Simulation summary

HSE06 hybrid DFT run on O₄Pb₂Pt (P4₂/mbc) finished: heat of formation = -0.86 eV/atom
B3LYP run on KAlTe2 (I4/mcm) finished: heat of formation = -1.04 eV/atom
r2SCAN meta-GGA run on Co₂₄Fe₅ (I4̄3m) finished: heat of formation = -0.01 eV/atom
r2SCAN meta-GGA run on TaMn2 (P63/mmc) finished: heat of formation = -0.10 eV/atom [observed: formation enthalpy = -0.15 eV per atom (give or take 0.026, by direct synthesis calorimetry)]
r2SCAN meta-GGA run on Cu₃S₄Si (Pmn2₁) finished: heat of formation = -0.53 eV/atom
HSE06 hybrid DFT run on BaPd₂S₄ (P2₁/m) finished: heat of formation = -1.02 eV/atom
r2SCAN meta-GGA run on Cu2CdSiTe3S (Cm) finished: heat of formation = -0.30 eV/atom
r2SCAN meta-GGA run on LuCu4Al8 (I4/mmm) finished: heat of formation = -0.32 eV/atom